First-principles data

Task: estimate the r2SCAN+U result for cubic K2SnF6 [Fm-3m].
Answer: mean atomic volume 16.6 Å3/atom

Task: estimate the r2SCAN+rVV10 result for Li7AsTe2 [Cmcm].
Answer: mean atomic volume 19.1 Å3/atom

Q: What does r2SCAN+U give for orthorhombic RbMnZrF7 [Cmcm]?
A: The mean atomic volume is 15.2 Å3/atom.
In experiments on RbMnZrF7 (P21/m), the volume is 15.07 Å³/atom (293 K, diffraction).

Task: estimate the DFT (r2SCAN) result for tetragonal BiOCl [P4/nmm].
Answer: mean atomic volume 19.2 Å3/atom
Experiment gives it a volume of 18.52 Å³/atom (diffraction).